Cs2W3O9(TeO3) [#173] by B3LYP -> volume 17.2 Å³ per atom [measured: volume 16.03 Å³/atom (296 K, diffraction)]
Na3Sn2ClF6 [R-3c] by MS2 -> volume 16.9 Å³ per atom
β-nickel monoaluminide by HSE06+D3 -> volume 11.2 Å³ per atom [measured: volume 11.96 Å³/atom (diffraction)]
strontium thiogallate [#70] by PBE+D3 -> volume 23.1 Å³ per atom